NpCl3 (P63/m): calculated and measured properties

### Volume
| source | value | notes |
|---|---|---|
| SevenNet-0+D3(BJ) (machine-learned potential) | 24.18 Å³/atom | calculated |
| SevenNet-l3i5 (machine-learned potential) | 25.7 Å³/atom | calculated |
| N12 | 25.11 Å³/atom | calculated |
| PBEsol+U | 24.98 Å³/atom | calculated |
| AM05+U | 25.5 Å³/atom | calculated |
| PBEsol | 24.24 Å³/atom | calculated |
| r²SCAN+rVV10 | 25.24 Å³/atom | calculated |
| r²SCAN+U | 26.04 Å³/atom | calculated |
| HSE06 | 25.73 Å³/atom | calculated |
| MS0 | 25.08 Å³/atom | calculated |
| r²SCAN | 25.62 Å³/atom | calculated |
| PET-OMat-S+D3(BJ) (machine-learned potential) | 24.52 Å³/atom | calculated |
| MACE-MPA-0 (machine-learned potential) | 25.9 Å³/atom | calculated |
| HISS | 25.79 Å³/atom | calculated |
| lab | 25.36 Å³/atom | diffraction |

### Formation energy
| source | value | notes |
|---|---|---|
| r²SCAN+rVV10 | -2.534 eV/atom | calculated |
| PET-OMat-S+D3(BJ) (machine-learned potential) | -1.973 eV/atom | calculated |
| N12 | -1.842 eV/atom | calculated |
| r²SCAN | -2.457 eV/atom | calculated |
| SevenNet-0+D3(BJ) (machine-learned potential) | -1.797 eV/atom | calculated |
| PBEsol | -1.711 eV/atom | calculated |
| r²SCAN+U | -2.461 eV/atom | calculated |
| lab | -904 kJ/mol, or -2.34 eV/atom | formation enthalpy, hexagonal, 298 K |

### Lattice constant c
| source | value | notes |
|---|---|---|
| PBEsol | 4.212 Å | calculated |
| lab | 4.281 Å | Y(OH)3 type |
| lab | 4.282 Å | hexagonal |
| lab | 4.27 Å | hexagonal |

### Density
| source | value | notes |
|---|---|---|
| r²SCAN+U | 5.47 g/cm³ | calculated |
| r²SCAN+rVV10 | 5.65 g/cm³ | calculated |
| PBEsol | 5.881 g/cm³ | calculated |
| lab | 5.58 g/cm³ | given as specific gravity |
| lab | 5.6 g/cm³ | 298 K |
| lab | 5.56 g/cm³ | hexagonal |

### Lattice constant a
| source | value | notes |
|---|---|---|
| PBEsol | 7.291 Å | calculated |
| lab | 7.42 Å | Y(OH)3 type |
| lab | 7.405 Å | hexagonal |